First-principles data

In4CuPd in No. 97, neutral copper vacancy, 24-atom cell | AM05 | DOS within ~0.4 eV of EF 0.417 states/eV per atom
MgIn2Ga in I-4m2, (110) surface, 8.8 Å film | optB88-vdW | DOS within ~0.2 eV of EF 0.478 states/eV per atom
Ir3Co4 in I4/mmm | GGA-PBEsol | B0 277 GPa
MnTi2Ba3O9 in No. 164, neutral oxygen vacancy (next to 1 Mn and 1 Ti), 30-atom cell | r²SCAN | mean radial displacement of the defect's first coordination shell (positive outward) 0.210 Å | largest host-atom relaxation distance 0.292 Å
ZnCu8La3 in No. 156, neutral copper vacancy (next to 6 Cu, 5 La and 1 Zn), 36-atom cell, from the pure elements | PET-OMat-S (machine-learned potential) | ΔEf 0.87 eV
RhU2C2(001) slab in No. 139, 6.2 Å film | GGA-PBEsol | magnetic moment 0.45 μ_B/atom
LaNiRuGe2 in I-4m2, (100) surface, 8.1 Å film | SOGGA (remark: doubtful: it includes the strain energy of another functional's geometry) | surface energy σ 1.67 J m⁻²
cubic Y2O3 in Ia-3, In substituting for Y (site 1 of 2), 1 in 16 | LAK (remark: doubtful: it includes the strain energy of another functional's geometry) | energy of substitution 5.05 eV
hexagonal-diamond germanium | Tersoff (force field) | atomic volume 22.6 Å3/atom [expt.: Ge (Fd-3m): volume 22.64 Å³/atom (298 K, diffraction)]
PdPt14Mn in No. 123, neutral carbon at an interstitial site, 32-atom cell | GGA-PBEsol | largest host-atom relaxation distance 0.087 Å
AlCoMo3Nb3 in No. 146, palladium incorporated on the cobalt sublattice, 1 in 4 | r²SCAN | DOS within ~0.4 eV of EF 0.869 states/eV per atom | spin polarization near the Fermi level 5.33 % | total magnetic moment per cell 8.034 Bohr magnetons | largest atomic spin magnetic moment 1.738 Bohr magnetons
AlCu2Mn Heusler alloy(110) slab in No. 225, 4.1 Å film | GGA-PBEsol | mean nearest-neighbour distance 2.502 Å | film thickness t from the outermost nuclear positions 2.203 Å | minimum nearest-neighbour distance 2.493 Å
SiSn(10-10) slab in No. 164, 14.7 Å film, hydrogen-capped | GGA-PBEsol | surface formation energy with respect to the bulk and H2 molecules 0.287 J m⁻²
InScS2, (11-20)-oriented film, about 7 Å thick (on the ordered crystal's own axes) | HSE | computed minimum vertical band gap 1.681 eV
CdCu2GeS3Te(010) slab in No. 8, 4.0 Å film | GGA-PBEsol | surface energy σ 0.48 J m⁻²
Hg3Se2Cl2 in No. 199, bismuth incorporated on the selenium sublattice, 1 in 8 | GGA-PBEsol | total magnetic moment per cell 0.997 Bohr magnetons | largest atomic spin magnetic moment 0.185 Bohr magnetons